Simulation summary

alpha-hexaboron monoxide, under 2 GPa by r²SCAN -> mean atomic volume 7.3 Å³ per atom; vs measured: B6O (R-3m) at ambient pressure: volume = 7.34 Å³/atom (diffraction)
WOF$_3$ (Cmcm), (100) biaxial strain, ε = +1.6% by rVV10 -> mean atomic volume 13.2 Å³ per atom